Simulation summary

[r2SCAN+rVV10] Ba2 Lu1 Rb1 S4 in Cmmm (remark: without LO-TO splitting): highest phonon wavenumber at q = 0 (without LO–TO splitting) = 267 cm⁻¹
[r2SCAN+rVV10] Li1 Sb1 Sr1 in Pnma (remark: without LO-TO splitting): highest phonon wavenumber at q = 0 (without LO–TO splitting) = 338 cm⁻¹
[r2SCAN+D4] As1 Bi1 S1 Te2 in P3m1 (remark: without LO-TO splitting): highest phonon wavenumber at q = 0 (without LO–TO splitting) = 237 cm⁻¹
[PBEsol] B3 Ca4 K1 O9 in Ama2 (remark: without LO-TO splitting): highest phonon wavenumber at q = 0 (without LO–TO splitting) = 1295 cm⁻¹
[r2SCAN] Ca1 F2 H1 Na1 in R-3m (remark: without LO-TO splitting): highest phonon wavenumber at q = 0 (without LO–TO splitting) = 816 cm⁻¹
[r2SCAN] Li2PbSiO4 in I-42m (remark: without LO-TO splitting): highest phonon wavenumber at q = 0 (without LO–TO splitting) = 865 cm⁻¹
[r2SCAN] Ca2 O6 Pd1 Ti1 in R3 (remark: without LO-TO splitting): highest phonon wavenumber at q = 0 (without LO–TO splitting) = 645 cm⁻¹
[r2SCAN+rVV10] Cl2 Mg1 O4 in P21/c (remark: without LO-TO splitting): highest phonon wavenumber at q = 0 (without LO–TO splitting) = 890 cm⁻¹
[r2SCAN] Ba1 Mg2 Se3 in Cmc21 (remark: without LO-TO splitting): highest phonon wavenumber at q = 0 (without LO–TO splitting) = 299 cm⁻¹
[r2SCAN+rVV10] Ag1 Cu1 Te3 Th1 in Cmcm (remark: without LO-TO splitting): highest phonon wavenumber at q = 0 (without LO–TO splitting) = 166 cm⁻¹
[r2SCAN] Mg6 N2 P1 Sb1 in Imm2 (remark: without LO-TO splitting): highest phonon wavenumber at q = 0 (without LO–TO splitting) = 511 cm⁻¹
[r2SCAN] Ba2TaSbO6 in R3 (remark: without LO-TO splitting): highest phonon wavenumber at q = 0 (without LO–TO splitting) = 804 cm⁻¹
[r2SCAN] Ga1 K1 Na2 O3 in Pnma (remark: without LO-TO splitting): highest phonon wavenumber at q = 0 (without LO–TO splitting) = 750 cm⁻¹
[r2SCAN] Cs1 O3 V1 in Pbcm (remark: without LO-TO splitting): highest phonon wavenumber at q = 0 (without LO–TO splitting) = 986 cm⁻¹
[r2SCAN+rVV10] As1 Ge3 Se5 Tl1 in P1 (remark: without LO-TO splitting): highest phonon wavenumber at q = 0 (without LO–TO splitting) = 290 cm⁻¹
[r2SCAN] WMo2Te2O15 in R3c (remark: without LO-TO splitting): highest phonon wavenumber at q = 0 (without LO–TO splitting) = 1004 cm⁻¹
[r2SCAN] As1 O6 Sc1 Sr2 in P-3m1 (remark: without LO-TO splitting): highest phonon wavenumber at q = 0 (without LO–TO splitting) = 863 cm⁻¹
[r2SCAN+rVV10] c-Na3SbS4 (remark: without LO-TO splitting): highest phonon wavenumber at q = 0 (without LO–TO splitting) = 379 cm⁻¹
[r2SCAN+rVV10] Au1 Cl4 In1 in C2/c (remark: without LO-TO splitting): highest phonon wavenumber at q = 0 (without LO–TO splitting) = 323 cm⁻¹
[HSE06] Ta2O3F4 in P4/m (remark: without LO-TO splitting): highest phonon wavenumber at q = 0 (without LO–TO splitting) = 1026 cm⁻¹
[r2SCAN+rVV10] F6 Na3 Y1 in Fm-3m (remark: without LO-TO splitting): highest phonon wavenumber at q = 0 (without LO–TO splitting) = 548 cm⁻¹
[r2SCAN] LuAlF6 in P21/m (remark: without LO-TO splitting): highest phonon wavenumber at q = 0 (without LO–TO splitting) = 657 cm⁻¹
[r2SCAN] O6 Sb1 Sr2 Y1 in Fm-3m (remark: without LO-TO splitting): highest phonon wavenumber at q = 0 (without LO–TO splitting) = 819 cm⁻¹
[r2SCAN] Li3 Sb1 in Fm-3m (remark: without LO-TO splitting): highest phonon wavenumber at q = 0 (without LO–TO splitting) = 337 cm⁻¹
[r2SCAN] La1 O6 Ta1 Ti1 in P212121 (remark: without LO-TO splitting): highest phonon wavenumber at q = 0 (without LO–TO splitting) = 857 cm⁻¹
[r2SCAN] cubic perovskite CsHgF3 in Pm-3m (remark: without LO-TO splitting): highest phonon wavenumber at q = 0 (without LO–TO splitting) = 353 cm⁻¹
[HSE06] Ba1 F6 Mg2 in Fm-3m (remark: without LO-TO splitting): highest phonon wavenumber at q = 0 (without LO–TO splitting) = 507 cm⁻¹
[r2SCAN+rVV10] Ge1 Te4 Tl2 Zn1 in I-42m (remark: without LO-TO splitting): highest phonon wavenumber at q = 0 (without LO–TO splitting) = 229 cm⁻¹
[r2SCAN+rVV10] K1 Na1 Nb2 O6 in R3 (remark: without LO-TO splitting): highest phonon wavenumber at q = 0 (without LO–TO splitting) = 927 cm⁻¹
[r2SCAN+rVV10] As2 Ba2 Cd1 in Cmc21 (remark: without LO-TO splitting): highest phonon wavenumber at q = 0 (without LO–TO splitting) = 165 cm⁻¹
[r2SCAN] MgF2 in Pbcn (remark: without LO-TO splitting): highest phonon wavenumber at q = 0 (without LO–TO splitting) = 525 cm⁻¹; vs measured: MgF2 (rutile, P42/mnm): highest zone-centre phonon 511.2 cm⁻¹ (single crystal, 300 K, Raman spectroscopy)
[r2SCAN+rVV10] Sb2 Se2 Te1 in P-3m1 (remark: without LO-TO splitting): highest phonon wavenumber at q = 0 (without LO–TO splitting) = 197 cm⁻¹